Ba2RuTaO6 (Fm-3m) by PBEsol -> polycrystalline longitudinal sound velocity 6.168 km/s, transverse wave speed cT in a polycrystalline solid 3.407 km/s, θD from the mean sound velocity 480.4 K
NiAg7 (Cmmm, orthorhombic) by EAM (force field) -> lowest Γ-point phonon frequency excluding acoustic modes (imaginary reported as negative) 60.88 cm^-1
ordered Cu3Sn0.5Ge0.5 (Pmm2, orthorhombic) by PBEsol (remark: doubtful: it includes the strain energy of another functional's geometry) -> formation enthalpy 0.00 eV/atom
B2 AlCo (Pm-3m, cubic) by optB86b-vdW -> second-order elastic constant C44 145.2 GPa, Poisson's ratio (Hill) 0.248, polycrystalline longitudinal sound velocity 7.348 km/s, transverse wave speed cT in a polycrystalline solid 4.255 km/s, θD from the mean sound velocity 624.8 K [observed: Debye temperature = 630 K (calorimetric, adiabatic low-temperature calorimetry)]
Co2NiSi6 (P-3m1, trigonal) by PBEsol -> volume per atom 12.6 Å³/atom
Zn2PI (R3m, rhombohedral) by PET-MAD-S 1.6+D3(BJ) (machine-learned potential) -> incompressibility 38 GPa
PdPtGeSi (Pm, monoclinic), biaxially strained by +0.5% in the (001) plane by SevenNet-0 (machine-learned potential) -> volume per atom 16.1 Å³/atom
rhombohedral Al4C3, biaxially strained by -3% in the (0001) plane by PBE -> lattice strain Δd/d0 of the (0001) planes 0.930 %
BaCaYNbO6 (F-43m, cubic) by MACE-MPA-0 (machine-learned potential) -> volume per atom 15.2 Å³/atom
La2CoAlO6 (P4/mmm, tetragonal) by PBE -> volume per atom 11.1 Å³/atom
W2TiMoO8 (Cm) by revTPSS -> computed E_gap 0.00 eV
cubic Mg2Ge by HSE06@PBE -> computed minimum direct band gap 1.671 eV [observed: smallest direct gap = 1.64 eV (antifluorite, E0 transition at k = 0, tentative assignment, electroreflectance)]
Sn2SiGe3 (P3m1), -0.75% biaxial strain in the (0001) plane by PET-OMAD-S (machine-learned potential) -> elastic strain energy 1.149 meV/atom, mean in-plane stress (negative in compression) -0.942 GPa
IrIn6Si2O8 (Fm-3m, cubic) by SevenNet-0 (machine-learned potential) -> lowest Γ-point phonon frequency excluding acoustic modes (imaginary reported as negative) -25.37 cm^-1
ordered Sn0.5Ge1.5Pb (I-4m2, tetragonal), biaxially strained by +1.5% in the (001) plane by PBE -> length of lattice vector a 4.565 Å, lattice parameter c 18.86 Å, D_calc 6.348 g/cm3, average distance from each atom to its closest neighbor 2.761 Å, minimum distance from Pb to its nearest neighbors 2.788 Å, longest Pb–X distance (X = first-shell neighbor) 2.793 Å
delta-AuSn (P63/mmc), at 1 GPa by PBEsol -> density of electronic states g(E) within roughly 0.2 eV on either side of the Fermi level 0.316 states/eV per atom, Fermi-surface average of vF 11.40 10⁵ m/s, intraband plasma frequency ωp (isotropic average) 7.408 eV, Drude plasma frequency for light polarized in the basal plane 7.629 eV, c-axis Drude plasma frequency 6.944 eV, ρ0λ averaged over transport directions 10.82 10⁻¹⁶ Ω m²